Computed values

GFN1-xTB (tight binding) run on SiGe7 [I-42m] finished: volume = 24.0 Å³/atom
PET-OMat-S (machine-learned potential) run on La4Se3S3 [Pmc21] finished: volume = 26.9 Å³/atom
DFT (LDA) run on Zn2Ni2NbTi [P-3m1], at 5 gigapascals finished: volume = 12.4 Å³/atom
MS-B86bl run on 2H-CuYO2 [P63/mmc], +1.6% strain applied along the [0001] axis finished: volume = 15.8 Å³/atom
DFT (LDA) run on In2Al2PAsSb2 [Cm] finished: volume = 27.1 Å³/atom
HSEsol run on In2Se [P-3m1], under biaxial strain of -0.5% in the (11-20) plane finished: volume = 26.4 Å³/atom
DFT (r2SCAN) run on Ti2CP [P63/mmc] finished: volume = 12.6 Å³/atom
SOGGA11 run on CrBaF6 [R-3m], at 12 gigapascals finished: volume = 13.9 Å³/atom [observed: CrBaF6 (R-3m) at ambient pressure: volume = 13.83 Å³/atom (diffraction)]